First-principles data

Q: What does HSE03 give for MoGeSi in Fdd2?
A: The theoretical E_gap is 0.00 eV.

Task: estimate the HISS result for N2Sc4SeSn in P-6m2.
Answer: theoretical E_gap 0.00 eV

Task: estimate the HLE16 result for In2O5Sr2 in I-42m (using the Ba2In2O5 cell parameters).
Answer: theoretical E_gap 2.50 eV

Q: What does EV93 give for Ba2Cl6Sr in P-62m (strained +3% in shear between [1-100] and [0001])?
A: The theoretical E_gap is 5.04 eV.

Q: What does PBEsol give for AgP2Se2Tl3 in P-4m2 (using the AgIn3P2Se2 cell parameters)?
A: The theoretical E_gap is 0.00 eV.

Q: What does WC give for KLiTlSb in R3m?
A: The theoretical E_gap is 0.21 eV.

Q: What does HSE06 give for Ac4N2Te3 in C2/m?
A: The theoretical E_gap is 1.69 eV.

Q: What does HSE06 give for Br5Cs2Mo in P4/mmm (remark: not the ground state)?
A: The theoretical E_gap is 1.56 eV.

Task: estimate the HSE06 result for ordered Cd0.75Hg0.25Te in Pm.
Answer: theoretical E_gap 1.05 eV
In experiments on Cd0.75Hg0.25Te (alloy, F-43m), the optical gap is 1.15 eV (film, electrodeposited as x = 0.72, annealed at 300 C with Hg loss, optical absorption).

Task: estimate the vdW-DF-cx result for ordered WSi0.5Ge0.5 in Pmmm (using the Ti2SiGe cell parameters).
Answer: theoretical E_gap 0.00 eV

Task: estimate the HSE06 result for MgO3Zn2 in I4/mmm (under biaxial strain of +2.25% in the (001) plane).
Answer: theoretical E_gap 3.25 eV
In the lab, MgO3Zn2 (alloy, P63mc) shows a band gap of 3.99 eV (film, optical transmission).

Q: What does HISS give for hexagonal Co3N (under biaxial strain of -1.5% in the (11-20) plane) (remark: doubtful: the cell isn't fully relaxed)?
A: The theoretical E_gap is 0.00 eV.